1. Ba18AgN6F17 [P1]: r²SCANh mean atomic volume 23.1 Å³ per atom
2. Cu3ScO6 [Ia-3]: r²SCAN+U mean atomic volume 12.2 Å³ per atom
3. KIrO2 [R-3m]: r²SCAN mean atomic volume 12.9 Å³ per atom
4. Lu2Ni2Br [P63/mmc]: r²SCAN mean atomic volume 20.9 Å³ per atom
5. VO2 [I4/m]: r²SCAN+U mean atomic volume 12.0 Å³ per atom; vs experiment: VO2 (P21/c): volume 9.84 Å³/atom (diffraction)
6. Cs2NaGaAs2 [Ibam]: HSE06+D3 mean atomic volume 29.0 Å³ per atom
7. AlHfTa5O16 [P2]: r²SCAN mean atomic volume 11.5 Å³ per atom
8. LaNiZn [P-62m]: PBEsol mean atomic volume 19.0 Å³ per atom